We ran r²SCAN on Heusler ScAg<sub>2</sub>In and found that its volumetric mass density is 8.15 g cm⁻³, its formation energy with respect to competing phases is -34 meV/atom, its cohesive energy E<sub>c</sub> is 3.38 eV per atom and its DOS at E<sub>F</sub> is 0.38 per eV per atom.
We ran HSE06, on the structure from r2SCAN+rVV10, of the electrons alone, at long wavelengths on 1T-platinum disulphide in #164 and found that its HSE06 birefringence is 1.139 and its HSE06 refractive index is 3.593.
We ran Boltzmann equation in PET-MAD, on a structure that the potential relaxed and DFT didn't on YGe<sub>4</sub>Si<sub>4</sub>O in #166 (temperature: 300) and found that its average lattice thermal conductivity at 300 K from the Boltzmann transport equation with a machine-learned potential is 17.55 W m⁻¹ K⁻¹, its largest principal value of the lattice thermal conductivity tensor at 300 K (machine learning interatomic potential, phonon BTE) is 22.90 W m⁻¹ K⁻¹, its lowest principal lattice thermal conductivity (LTC) at 300 K from a phonon BTE calculation with a machine learning potential (MLP) is 6.85 W m⁻¹ K⁻¹, its κ<sub>L</sub>,max/κ<sub>L</sub>,min at 300 K (MLIP, BTE) is 3.34, its orientation-averaged phonon thermal conductivity at 300 K excluding phonon-isotope scattering (BTE with MLIP force constants) is 19.47 W m⁻¹ K⁻¹ and its mean ratio of phonon linewidth to phonon frequency at 300 K from the Boltzmann equation with MLIP force constants is 0.64 %.
We ran r2SCANh on Lu2W3O12 in Pbcn (remark: without LO-TO splitting) and found that its top zone-centre optical mode is 1041 cm^-1.
When Sc<sub>3</sub>O<sub>2</sub>S<sub>2</sub> in #166 (spin-orbit: if heavy) is calculated with r2SCAN with the coupling to phonons, the γ (r2SCAN, with SOC correction if any) is 17.48 mJ/(mol K²).
When In<sub>8</sub>AsO<sub>8</sub> in #225 is calculated with GGA-PBEsol, the bulk elastic modulus is 93 GPa.
We ran r2SCAN with independent particles and HSE06's gap, at long wavelengths on LaMgZnNbN<sub>4</sub> in #144 and found that its Δn(ω→0) in the IPA is 0.007 and its static refractive index in the independent-particle approximation is 2.51.
We ran r²SCAN on Ca<sub>7</sub>Si<sub>16</sub>O<sub>39</sub> in #146 (remark: without LO-TO splitting) and found that its top zone-centre optical mode is 1248 cm^-1.
We ran HSE on HfZrO4 in Pmma and found that its formation energy is -3.60 eV per atom.
We ran r2SCANh on Tl<sub>2</sub>Pb<sub>2</sub>ZrO<sub>5</sub> in #12 and found that its calculated E<sub>g</sub>^dir is 1.94 eV, its calculated electronic band gap E<sub>g</sub> with SOC included is 1.84 eV, its volumetric mass density is 9.22 g cm⁻³ and its formation energy with respect to competing phases is 58 meV/atom.
We ran r2SCANh on Rb<sub>4</sub>NaLu<sub>3</sub>Ta<sub>2</sub>O<sub>12</sub> in #17 and found that its calculated energy band gap is 4.91 eV.
When MoRuP in Pnma is calculated with r²SCAN, the formation energy is -0.56 eV per atom.
We ran r2SCAN+rVV10 on TlTaS<sub>3</sub> in #62 and found that its G is 20 GPa and its Young's modulus E is 52 GPa.
We ran r²SCAN on In<sub>3</sub>SbTe<sub>2</sub> (indium antimony telluride) in #71 and found that its square root of the Fermi-surface average of v_F² is 11.36 10⁵ m/s, its ω<sub>p</sub>,a is 5.50 eV, its ω<sub>p</sub> (E ∥ b) is 6.17 eV and its plasma frequency ω<sub>p</sub> along c is 5.26 eV.
We ran r²SCAN on the Dy<sub>4</sub>MgAl<sub>3</sub>B<sub>16</sub>(111) surface in #25 and found that its surface formation energy is 2.17 J/m^2.
We ran r2SCAN's bands fitted to HSE06's (with spin-orbit coupling) on AcP (actinium phosphide) in #225 (temperature: 900, bands: hse06, carriers: electrons, doping: 19) and found that its band gap used in the calculation (HSE06 with spin-orbit coupling) is 0.48 eV.
When Cu<sub>2</sub>SCl in #31 is calculated with r²SCAN, the magnetization M is 0.00 μB per atom.
When BaSr<sub>2</sub>V<sub>2</sub>O<sub>8</sub> in #166 is calculated with r2SCAN+rVV10, the wavenumber of the softest optical phonon is -91 cm^-1 and the max. Gamma-point phonon frequency (incl. LO/TO splitting) is 932 cm^-1.
We ran r²SCAN on CaIn2GeN4 in I-42m and found that its magnetization M is 0.00 μB per atom.
When Cs<sub>2</sub>AgNiO<sub>4</sub> in #38 is calculated with r2SCAN+U, the magnetization M is 0.00 μB per atom.
We ran r²SCAN on the (001) surface of CaCuB3As in I4/mmm and found that its surface formation energy is 0.91 J/m^2.
We ran r2SCAN+rVV10 on Li<sub>2</sub>CaYPd<sub>2</sub>PbBi in #115 and found that its volumetric mass density is 8.07 g cm⁻³, its formation energy with respect to competing phases is 98 meV/atom and its cohesive energy E<sub>c</sub> is 3.75 eV per atom.
When Ga<sub>3</sub>GeO<sub>6</sub> in #206 is calculated with r²SCAN, the variation of reflectance R with polarisation at 633 nm is 0 points, the mean interband contribution to Im ε between 800 and 2500 nm is 0.5, the mean absorption cross section per unit volume of a small sphere in water at wavelengths from 700 to 1350 nm is 3.8 μm² per μm³ and the mean absorption cross section per unit volume of a small sphere in water at wavelengths from 400 to 700 nm is 13.2 μm² per μm³.
When NdTa<sub>7</sub>O<sub>19</sub> (neodymium heptatantalate) in #1 (temperature: 300) is calculated with Boltzmann equation in r2SCAN, the κ<sub>l</sub>,avg (300 K, phonon BTE, r2SCAN) is 3.34 W m⁻¹ K⁻¹, the smallest principal value of the lattice thermal conductivity tensor at 300 K calculated with the r²SCAN functional is 1.65 W m⁻¹ K⁻¹, the lattice thermal conductivity anisotropy κ<sub>max</sub>/κ<sub>min</sub> at 300 K (r2SCAN) is 3.7, the r2SCAN average phonon linewidth-to-frequency ratio at 300 K is 4.4 % and the fraction of the phonon thermal conductivity carried by interband tunneling at 300 K (r2SCAN BTE) is 24.22 %.
When BiSbO2S in Cmc21 is calculated with r²SCAN, the magnetization M is 0.00 μB per atom.
In experiments on YNbO4 (C2/c), the band gap is 4.4 eV (transmittance). In experiments on YNbO4 (monoclinic fergusonite, C2/c), the band gap is 4.55 eV (powder, UV-vis diffuse reflectance). When YNbO4 in P2/c is calculated with HSE, the calculated E<sub>g</sub>^dir is 5.32 eV and the calculated electronic band gap E<sub>g</sub> with SOC included is 4.97 eV.
We ran r²SCAN on Ti4ZnSi2B4 in Cmmm and found that its volumetric mass density is 4.74 g cm⁻³, its formation energy with respect to competing phases is 227 meV/atom, its cohesive energy E<sub>c</sub> is 5.61 eV per atom and its DOS at E<sub>F</sub> is 0.41 per eV per atom.
When ZnIn4SnN6 in P21 is calculated with r2SCAN+rVV10, the volume per atom is 14.7 Å^3/atom.
We ran r²SCAN on the ordered Hf<sub>2</sub>In<sub>0.5</sub>Ga<sub>0.5</sub>C(0001) surface in #160 and found that its surface formation energy is 1.77 J/m^2.
When a (010) slab of InBr (indium monobromide) in #63 is calculated with r²SCAN, the surface formation energy is 0.09 J/m^2.
When Zr(SeO3)2 (phase not stated) is measured, the formation enthalpy is -1609.5 kJ/mol (298.15 K, HF solution calorimetry). We ran r2SCAN+rVV10 on Zr(SeO<sub>3</sub>)<sub>2</sub> (zirconium selenite) in #205 and found that its formation energy is -1.80 eV per atom.
When Ca<sub>4</sub>AgO<sub>5</sub> in #87 is calculated with r2SCAN, for the best-conducting or the mean polarisation, the lowest plasmon energy for the most conductive or the average polarisation is 1.84 eV.